Calculated properties

Task: estimate the PBE result for a HfZrCrN3(1 1 0) slab (I4mm, #107) (film 6.7 angstroms in thickness).
Answer: density of electronic states g(E) within roughly 0.2 eV on either side of the Fermi level 0.311 states/eV per atom and maximum atom-resolved spin moment 2.699 Bohr magnetons

Task: estimate the r2SCAN result for Ta substituting for Hf (site 1 of 2) in Hf4NbN5 (R-3m) (8.33% Ta).
Answer: a 3.177 Å, lattice parameter c 38.77 Å, average nearest-neighbor distance at the 6-coordinate dopant site 2.277 Å and change in cell volume per atom -0.455 %

Q: What does PBE give for V substituting for W in ZnWO4 (P2/c) (1 in 4) (remark: doubtful)?
A: The substitution energy is 1.7 eV.

Task: estimate the PBE result for the (11-20) surface of FeCoNi (P3m1) (6.3 Å film).
Answer: net magnetic moment μ 1.7 Bohr magnetons per atom

Task: estimate the PBE result for a (0 0 1)-oriented surface of low cristobalite (SiO2) (film 5.3 angstroms in thickness).
Answer: electron affinity 4.2 eV
When SiO2 (amorphous) is measured, the electron affinity is 0.9 eV (300 K, approximate).

Q: What does r2SCAN give for neutral Vac(O) (3-fold site) in monoclinic HfO2 (P21/c, #14) (24-atom simulation cell, Hf-rich chemical potentials) (remark: doubtful: it includes the strain energy of another functional's geometry)?
A: The defect formation energy is 1.2 eV.

Q: What does MACE-MPA-0 (machine-learned potential) give for Al(Zn) in a sheet of ZnGa2S4 (site fraction 1/4)?
A: The substitution energy is -1.7 eV.

Q: What does PBEsol give for a HfZrO4(0 0 1) slab (P21/c, #14) (film 5.4 angstroms in thickness)?
A: The surface energy per unit area is 1.4 J/m².

Task: estimate the r2SCAN+D3(BJ) result for a 2D sheet of VSe2 (P-3m1, #164) (5 monolayers).
Answer: cleavage energy 0.5 J/m²

Task: estimate the PBEsol result for a TiTaCo2Si2(1 0 0) slab (Pmn21, #31) (film 3.6 angstroms in thickness).
Answer: work function φ 4.5 eV

Task: estimate the PBEsol result for ScGaYAlN4 (Pm, #6) (remark: doubtful).
Answer: harmonic mean of the directional hole effective masses 1.237 m_e

Q: What does SevenNet-0+D3(BJ) (machine-learned potential) give for Br(S) (site 3 of 3) in In2Ga2S3Se (P3m1, #156) (site fraction 1/12)?
A: The substitution energy is -0.1 eV.

Q: What does PBEsol give for a vanadium atom occupying a Ti lattice site in K2NiF4-type Sr2TiO4 (site fraction 1/5)?
A: The total spin magnetic moment of the cell is 0.999 Bohr magnetons and the maximum atom-resolved spin moment is 0.752 Bohr magnetons.

Task: estimate the LDA result for a 2D sheet of 1T-TiSe2 (1L).
Answer: ΔHf -1.1 eV/atom

Q: What does PET-OMAD-S (machine-learned potential) give for the (100) surface of Ti2SiGe (C2/m) (4.3 Å film)?
A: The surface energy per unit area is 1.1 J/m².

Q: What does PBE give for the (11-20) surface of CaGa2GeTe (P63mc) (8.5 Å film)?
A: The electron affinity is 3.7 eV.

Q: What does PBEsol give for HfTa4C5 (C2/m)?
A: The density of electronic states g(E) within roughly 0.2 eV on either side of the Fermi level is 0.277 states/eV per atom.

Q: What does rev-vdW-DF2 give for a Li2AgGe(10-11) slab (R-3m, #166) (film 7.7 angstroms in thickness) (remark: doubtful: it includes the strain energy of another functional's geometry)?
A: The surface energy per unit area is 1.0 J/m².

Task: estimate the PET-OMat-S (machine-learned potential) result for Ti2NbAl8 (Cm, #8).
Answer: bulk modulus B0 111 GPa

Q: What does WC give for TaFe3 (Fm-3m)?
A: The density of electronic states g(E) within roughly 0.4 eV on either side of the Fermi level is 0.610 states/eV per atom, the spin polarisation in the vicinity of the Fermi level is -1.93 % and the maximum atom-resolved spin moment is 2.557 Bohr magnetons.

Q: What does rVV10 give for Ti2ZrRuO8 (Immm, #71) (remark: doubtful: it includes the strain energy of another functional's geometry)?
A: The energy of mixing ΔE_mix (reference states: TiRuO4 and TiZrO4, both in space group Cmmm) is 11.27 meV/atom.

Q: What does LDA give for a 2D sheet of HfSSe (Cm, #8) (1L)?
A: The valence band maximum below the vacuum level is 5.9 eV.

Q: What does LDA give for InAlMgO4 (R3m, #160) (remark: doubtful)?
A: The harmonic mean of the directional hole effective masses is 2.496 m_e.

Q: What does PBEsol give for a CoCu4(1 0 0) slab (C2/m, #12) (film 10.9 angstroms in thickness)?
A: The surface energy per unit area is 2.1 J/m².

Q: What does PBE give for the (11-20) surface of WC-type MoN (P-6m2) (10.1 Å film)?
A: The mean NN distance is 2.134 Å, the film thickness measured between the outermost atomic centers is 8.481 Å and the shortest nearest-neighbor distance is 2.078 Å.

Task: estimate the PBE result for a RuRhO4(0 0 1) slab (P21/c, #14) (film 5.1 angstroms in thickness).
Answer: density of electronic states g(E) within roughly 0.2 eV on either side of the Fermi level 0.466 states/eV per atom

Q: What does PBEsol give for Li(Ag) (site 4 of 4) in Ag9In2Sn (P2/m, #10) (site fraction 1/18)?
A: The a is 5.942 Å, the lattice constant b is 4.030 Å, the lattice parameter c is 9.398 Å, the average nearest-neighbor distance at the 12-coordinate dopant site is 2.919 Å and the change in cell volume per atom is -0.434 %.

Task: estimate the PBE result for In4Ga2Al2Sb5As3 (Pm) (remark: doubtful: it includes the strain energy of another functional's geometry).
Answer: energy of mixing ΔE_mix (reference states: In2GaAlAs4 and In2GaAlSb4, both in space group R3m) 26.28 meV/atom

Q: What does HSE06@PBE give for W2SeTe3 (C2/m, #12)?
A: The theoretical bandgap is 1.2 eV.

Task: estimate the PBE result for SrMgO4 (P21/c, #14).
Answer: V/N 13 A^3/atom

Q: What does PBE+D3(BJ) give for 2H-TaS2 (P63/mmc, #194)?
A: The V/N is 19 A^3/atom.
In the lab, TaS2 (P63/mmc) shows a volume of 19.18 Å³/atom (diffraction).

Task: estimate the PBEsol result for Ba3PbS4O12 (Pm, #6).
Answer: V/N 16 A^3/atom